{"formula": "2H-SnS2", "sg": "P-3m1", "case": "at 6 GPa", "xc": "LDA", "remark": "without LO-TO splitting", "top zone-centre optical mode [cm⁻¹]": 339, "expt.": "SnS2 (P-3m1) at ambient pressure: highest zone-centre phonon 339 cm⁻¹ (single crystal, room-temperature far-infrared reflectivity)"}
{"formula": "ordered Hf0.5Ti0.5C", "sg": "P4/mmm", "xc": "r²SCAN", "in-plane ρ_0 × λ (⊥ c) [10⁻¹⁶ Ω m²]": 28.21, "c-axis resistivity scaling figure of merit (ρ_0λ) [10⁻¹⁶ Ω m²]": 24.38, "Voigt-Reuss-Hill Poisson ratio ν_VRH": 0.194, "longitudinal sound velocity v_l (polycrystalline) [km/s]": 7.415, "shear sound speed (polycrystalline) [km/s]": 4.570, "Debye temperature derived from elastic moduli [K]": 666.9}
{"formula": "TiSiC2", "sg": "P-4m2", "case": "-1.6% biaxial strain parallel to (110)", "xc": "PBEsol on HSE06 bands + SOC", "remark": "doubtful", "hole mobility μ_h at 300 K (averaged over directions) [cm2/V·s]": 140.6, "hole mobility perpendicular to the strained plane at 300 K [cm2/V·s]": 121.2}
{"formula": "ordered In0.5Al0.5N", "sg": "R-3m", "case": "fixed ScAlN2 cell", "xc": "PBEsol", "elastic modulus C33 [GPa]": 553.2, "elastic modulus C44 [GPa]": 165.5, "Voigt-Reuss-Hill Poisson ratio ν_VRH": 0.254, "longitudinal sound velocity v_l (polycrystalline) [km/s]": 8.364, "shear sound speed (polycrystalline) [km/s]": 4.804, "Debye temperature derived from elastic moduli [K]": 743.9}